Calculated properties

PBE gives TiVS4 in #164 (at the lattice parameters of HfVS4) a theoretical Eg of 0.00 eV.

PBE gives Co4B3 in C2/c a magnetic moment of 0.17 Bohr magnetons per atom.

Experimentally, GaAs (F-43m) has a bulk modulus of 74.8 GPa. PBEsol predicts that SC16 GaAs in Pa-3 has a K0 of 68 GPa.

LDA+U predicts that Ni3SO6 in #146 (+1.5% (0001) biaxial strain, out-of-plane dimension fixed) (remark: not the ground state) has a magnetic moment of 0.60 Bohr magnetons per atom.